Computed values

| Compound | Symmetry | Method | Remark | Result | experiment |
|---|---|---|---|---|---|
| spinel Si3N4 | - | optB88-vdW | - | E_form -1.06 eV/atom | formation enthalpy = -776 kJ/mol (powder, oxide melt drop solution calorimetry) |
| B1 RbH | - | revTPSS | - | atomic volume 27.2 Å³ per atom | volume = 27.50 Å³/atom (diffraction) |
| nichromite (NiCr2O4) | - | r²SCAN+D3 | D3 may have made this false; in its own antiferromagnetic order | magnetic moment per atom 0.00 μB/atom | saturation moment per atom = 0.0471 μB (spinel, 4 K) |
| NdGaO3 | Pnma | LAK | - | longitudinal sound velocity 6.35 km/s; vT 3.45 km/s; θ_Debye 499 K | Debye temperature = 514.2 K (77 K, from elastic constants, ultrasonic elastic constants) |